{"formula": "MgScPtZn", "sg": "F-43m", "xc": "optPBE-vdW", "volume [Å³/atom]": 17.4}
{"formula": "AgHg2InSe2S2", "sg": "Fmm2", "xc": "MACE-MPA-0+D3(BJ) (machine-learned potential)", "volume [Å³/atom]": 27.0}
{"formula": "SrZn2", "sg": "P6/mmm", "xc": "SevenNet-0 (machine-learned potential)", "volume [Å³/atom]": 25.9, "measured": "SrZn2 (Imma): volume = 24.28 Å³/atom (diffraction)"}
{"formula": "MgHgS2", "sg": "C2/m", "xc": "PBEsol", "volume [Å³/atom]": 23.9}
{"formula": "Be4Zn4S5Se3", "sg": "P3m1", "xc": "PET-MAD-S 1.6 (machine-learned potential)", "volume [Å³/atom]": 18.1}
{"formula": "Na2TlPO4", "sg": "I-42m", "xc": "HSE06", "volume [Å³/atom]": 14.8}
{"formula": "Ba2SrMg2As4", "sg": "C2/m", "xc": "rev-vdW-DF2", "volume [Å³/atom]": 28.9}
{"formula": "Na2YAsO4", "sg": "P2/m", "xc": "r²SCANh", "volume [Å³/atom]": 12.8}
{"formula": "MgWRh2", "sg": "Cmmm", "xc": "r2SCAN", "volume [Å³/atom]": 14.8}
{"formula": "CuGeF6", "sg": "P-1", "xc": "HSE06", "volume [Å³/atom]": 12.6}
{"formula": "InGa3P4", "sg": "Pm", "case": "under an applied pressure of 3 GPa", "xc": "PBEsol", "volume [Å³/atom]": 20.6}
{"formula": "BaPdSiGe2", "sg": "I4mm", "xc": "PBEsol", "volume [Å³/atom]": 20.4}
{"formula": "Zr3Cu", "sg": "P4/mmm", "xc": "PBEsol", "volume [Å³/atom]": 19.5}
{"formula": "InAl2S3", "sg": "C2/m", "xc": "HSE06+D3(BJ)", "volume [Å³/atom]": 22.5}
{"formula": "MgBeSi2P4", "sg": "I-4", "xc": "PBEsol", "volume [Å³/atom]": 18.6}
{"formula": "Cu2CoCrO4", "sg": "C2/m", "case": "under biaxial strain of +1.2% in the (001) plane", "xc": "HISS", "volume [Å³/atom]": 10.5}
{"formula": "Al2Sn2Si2O11", "sg": "P-1", "xc": "SCAN+rVV10", "volume [Å³/atom]": 13.9}
{"formula": "SrLaSi2", "sg": "Cmcm", "xc": "PET-OMAD-S (machine-learned potential)", "volume [Å³/atom]": 26.1}
{"formula": "In3GaP3As", "sg": "Amm2", "case": "under biaxial strain of +3% in the (001) plane", "xc": "r2SCAN", "volume [Å³/atom]": 25.7}
{"formula": "Ba2SbBr", "sg": "P4/mmm", "xc": "SOGGA", "volume [Å³/atom]": 39.2}
{"formula": "Y3Co2Ga", "sg": "P4/mmm", "case": "under biaxial strain of -2.25% in the (001) plane", "xc": "SevenNet-l3i5 (machine-learned potential)", "volume [Å³/atom]": 19.9}
{"formula": "CaY2Ag2Au", "sg": "I4mm", "xc": "HSE06", "volume [Å³/atom]": 24.4}
{"formula": "PtCl3I", "sg": "C2/m", "xc": "PET-OMAD-S+D3(BJ) (machine-learned potential)", "volume [Å³/atom]": 22.9}
{"formula": "CdCuOS", "sg": "P4/nmm", "case": "under biaxial strain of +0.75% in the (100) plane", "xc": "PBEsol", "volume [Å³/atom]": 15.9}
{"formula": "LaY3Rh4", "sg": "Cm", "xc": "HSE12+SOC", "volume [Å³/atom]": 21.5}
{"formula": "Al2B3N5", "sg": "Imm2", "case": "under biaxial strain of +1% in the (001) plane", "xc": "PET-OMAD-S+D3(BJ) (machine-learned potential)", "volume [Å³/atom]": 7.6}
{"formula": "InAl3As4", "sg": "P-43m", "case": "uniaxial [001] strain of +0.8%", "xc": "r2SCAN", "volume [Å³/atom]": 24.2}
{"formula": "MnS", "sg": "I-4m2", "xc": "PBEsol", "volume [Å³/atom]": 19.2, "measured": "MnS (F-43m): volume = 21.95 Å³/atom (diffraction)"}
{"formula": "IrPtAl2", "sg": "Fm-3m", "xc": "HSE06", "volume [Å³/atom]": 13.9}
{"formula": "Ti4Mo", "sg": "I4/m", "xc": "PBEsol", "volume [Å³/atom]": 16.2}
{"formula": "InGa2Al2N5", "sg": "I-4m2", "xc": "PET-OMat-S (machine-learned potential)", "volume [Å³/atom]": 12.1}
{"formula": "ZrMo3CN3", "sg": "P3m1", "xc": "r²SCAN+SOC", "volume [Å³/atom]": 10.6}